Calculated properties

[r2SCAN, from the optical spectrum] FeCo5Ga4 [P4/mmm]: ω_p,intra = 4.28 eV
[anisotropic Eliashberg theory in r2SCAN] LaAl [Cmcm]: superconducting transition temperature from anisotropic Eliashberg theory in r2SCAN, including any correction for spin-orbit coupling = 0.0 K
[r2SCAN+rVV10] La3Co2TlSn6 (110) [Cmmm, orthorhombic]: WF = 3.98 eV
[r²SCAN] YRhGa3Ge [I4/mmm, tetragonal], no spin: E_form = -0.53 eV per atom
[r²SCAN] BaNd2ZnS5 [I4/mcm]: E_form = -2.10 eV per atom
[r²SCAN] Nd2Zr2O7 [Fd-3m, cubic]: total (electronic + ionic) dielectric constant = 33.4; vs experiment: static permittivity 23.4 (ceramic)
[r²SCAN] Zr12Tl3Sn (112) [Pmmm, orthorhombic]: WF = 3.62 eV
[r²SCAN] Zr4Tc [I4/m, tetragonal]: E_form = -0.20 eV per atom
[HSE] AlSiAs [R3m]: theoretical E_g = 1.62 eV
[r²SCAN] HfTi2N [C2/m, monoclinic]: shear modulus μ = 91 GPa, E-modulus = 227 GPa
[the Boltzmann equation for a metal (on r2SCAN's electron-phonon coupling, with PBEsol's spin-orbit correction)] Hf2N [Pnnm, orthorhombic]: electron mean free path λ at room temperature (r2SCAN, with any SOC correction) = 5.8 nm, phonon contribution to the electrical resistivity at room temperature = 29.06 micro-ohm cm, r2SCAN resistivity of a square wire of width 8 nm at room temperature, including any spin-orbit correction = 24.5 micro-ohm cm, r2SCAN Drude scattering time τ of electrons at room temperature, including any SOC correction = 11.0 fs, ratio of worst-direction to best-direction resistivity in r2SCAN, after any SOC correction = 2.56, electrical resistivity due to phonon scattering at room temperature in the direction of highest conductivity (r²SCAN plus any spin-orbit coupling correction) = 17.68 micro-ohm cm
[r2SCAN, from the optical spectrum] Sc2HfN3 [Immm, orthorhombic]: ω_p,intra = 5.73 eV
[r²SCAN] filled skutterudite BaRu4Sb12 (110): surface energy = 0.98 J/m²
[r²SCAN] KCoO2 [P4/nmm] (remark: the magnetic order is undecided): highest magnetic moment on any atom = 2.61 Bohr magnetons, μ_0M = 0.00 T
[r2SCAN+rVV10] Sb4Se3S3 [P21/m]: E_form = -0.30 eV per atom
[r2SCAN with the gap of HSE06, with independent particles] CaZnOS [P63mc]: extinction coefficient k of the film at 532 nm = 0.00, 532 nm refractive index (RI) of the film = 2.16
[HSE] ZrCuSiAs-type LaMnAsO: theoretical smallest direct band-gap energy E_g,dir = 1.77 eV; vs experiment: band gap 1.07 eV (tetragonal, ceramic, DC resistivity)
[r²SCAN] Ti3Ta [Imm2, orthorhombic]: E_form = 0.07 eV per atom
[r2SCAN+rVV10, for the best-conducting or the mean polarisation] ordered Hf0.2Ti0.8Te2 [P-3m1, trigonal] (remark: above a zero of ε1 at 0.47 eV that is too damped to count): lowest plasmon energy ħω_p (highest-conductivity or averaged polarization) = 17.74 eV
[r2SCAN+U] ZnNi2O4 [I41/a, tetragonal]: Λ_50 (r2SCAN+U phonon BTE, 300 K) = 111.5 nm, four-phonon scattering fraction for heat-carrying modes at room temperature from the Boltzmann transport equation with r2SCAN+U = 2.6 %, relative increase in r²SCAN+U κ_ph at room temperature with isotope scattering switched off = 2.7 %
[r2SCAN with spin-orbit coupling] Ga4Bi3As [P-43m, cubic]: signed inversion gap at the r2SCAN level (positive if normal, negative if inverted) = -1.56 eV
[r2SCAN+DMFT at 600 K with a fixed double counting] V3Mn3Si2 [R32, rhombohedral]: relative change in ρ at one-tenth of the assumed scattering rate = 86 %
[r2SCAN+rVV10] Mn2Pd5Sn (110) [Pbam, orthorhombic]: surface energy = 1.84 J/m²
[r²SCAN] TlLaF4 (102) [P4/mmm, tetragonal]: surface energy = 0.29 J/m²